Simulation summary

Task: estimate the PBEsol+D3(BJ) result for Ga4P3As in #156.
Answer: volume 20 Å^3/atom

Task: estimate the HSE06+D3(BJ) result for CuSiTe3 in #148.
Answer: volume 24 Å^3/atom

Q: What does HSE12s give for Hf3Sc3Ru4Ga2 in #139?
A: The volume is 17 Å^3/atom.

Task: estimate the optB88-vdW result for Ti3Mo2 in #166.
Answer: volume 16 Å^3/atom

Q: What does SCAN+rVV10 give for K5InO2S in #123?
A: The volume is 28 Å^3/atom.

Q: What does PET-OMAD-S (machine-learned potential) give for Rh3Ag2Sb in #164?
A: The volume is 15 Å^3/atom.

As measured, unstrained NbCr2 (Fd-3m) has a volume of 14.13 Å³/atom (diffraction).
Task: estimate the GGA-PBEsol result for C15 NbCr2 in #227 (+2.4% strain applied along the [110] axis).
Answer: volume 14 Å^3/atom

Q: What does WC give for Rh3Sn in #194?
A: The volume is 15 Å^3/atom.